Calculated properties

Calculations on a sheet of CuSnO2 [P4mm, tetragonal] (layer count 2) with LDA (remark: doubtful) yield a DOS near E_F (about ±0.2 eV) of 0.439 states/eV per atom.

Calculations on Ta substituting for Nb in NbSnS3Se [P3m1] (1 in 4) with LDA yield a DOS near E_F (about ±0.4 eV) of 0.375 states/eV per atom.

With MACE-MPA-0 (machine-learned potential), we obtain for the Mn_{Sn} defect in ordered Sn0.5Ge0.5 [R-3m, rhombohedral] (1 of 14 replaced) a ΔE_sub of 1.18 eV.

Calculations on CaSbAsO6 [P312, trigonal] with HSE06@PBE yield a theoretical width of the largest electronic gap close to E_F of 4.886 eV and a theoretical energy gap between occupied and unoccupied states of 4.886 eV.

Calculations on ordered CdSe0.5S0.25Te0.25 [Pmm2, orthorhombic] with PET-MAD-S 1.6 (machine-learned potential) yield a heat of formation of -0.72 eV per atom.

With HSE03, we obtain for the In_{Zn} defect (site 1 of 2) in CdZn2Te3 [P3m1, trigonal] (1 of 8 replaced) (remark: doubtful) a theoretical width of the largest electronic gap close to E_F of 0.964 eV, a net spin magnetization integrated over the cell of 0.000 Bohr magnetons and a largest on-site spin moment of 0.000 Bohr magnetons.

Experiment gives PbSe (Fm-3m) a band gap of 0.26 eV (NaCl type, at L). With LDA, we obtain for rock salt PbSe (remark: doubtful: the gap is so narrow that the bands may be crossed or inverted) a theoretical bandgap of 0.02 eV.

Calculations on a (001) film of ScN (about 11 Å thick, with In for the outermost Sc) with HSE06 yield a theoretical min. direct gap of 1.370 eV.

Calculations on ZrSi2O6 [C222] with r2SCAN yield a theoretical bandgap of 5.59 eV.

With PBEsol, we obtain for ordered YInAl1.5Ga0.5O6 [R3, rhombohedral] a heat of formation of -2.64 eV per atom.

Calculations on the (11-20) surface of YScInN3 [P3m1] (10.0 Å film) with PBE yield an electron affinity of 2.39 eV.

With LAK, we obtain for the (100) surface of SnPbSeTe [P4/nmm] (8.8 Å film) (remark: doubtful: it includes the strain energy of another functional's geometry) a γ_surf of 0.13 J/m2.

With PBE, we obtain for güggenite (MgCu2O3) a heat of formation of -1.22 eV per atom.

Calculations on ordered SrAl1.5In0.5S4 [Pm, monoclinic] with PBE+D3(BJ) yield a theoretical bandgap of 3.04 eV.

With PBEsol, we obtain for W2MoS8O [Cmmm] a heat of formation of -0.11 eV per atom.

Calculations on Ga2AlP3 [P3m1] with LDA yield a cell volume per atom of 19.8 Å³/atom.

With PBEsol, we obtain for the (001) surface of SrMgO2 [Pnma] (5.4 Å film) a γ_surf of 1.15 J/m2.

With MACE-MPA-0 (machine-learned potential), we obtain for the (11-20) surface of VWCN [R3m] (9.0 Å film) a γ_surf of 1.99 J/m2.

In experiments on GeSe (orthorhombic layered, Pnma), the ionisation energy is 5.48 eV (XPS). With LDA, we obtain for a sheet of orthorhombic GeSe (layer count 2) a VBM depth below vacuum of 4.83 eV.

Calculations on the (0001) D019 Ti3Sn surface [P6_3/mmc, hexagonal] (d_slab = 9.5 Å) with AM05 (remark: doubtful: it includes the strain energy of another functional's geometry) yield a γ_surf of 1.81 J/m2.

With r²SCAN+rVV10, we obtain for the (110) EuB6 surface [Pm-3m, cubic] (d_slab = 8.8 Å) (remark: doubtful: it includes the strain energy of another functional's geometry) a γ_surf of 3.35 J/m2.

With SevenNet-0 (machine-learned potential), we obtain for Ga substituting for Ge in GeSb2STe3 [R3m] (1 in 4) (remark: doubtful: it includes the strain energy of another functional's geometry) a ΔE_sub of -0.11 eV.

Calculations on PtNiAl3 [P3m1] with r2SCAN yield a cell volume per atom of 14.8 Å³/atom.

Calculations on the Sr_{Rb} defect in body-centered cubic Rb (1 of 32 replaced) with rev-vdW-DF2 (remark: doubtful: it includes the strain energy of another functional's geometry) yield a ΔE_sub of 0.39 eV.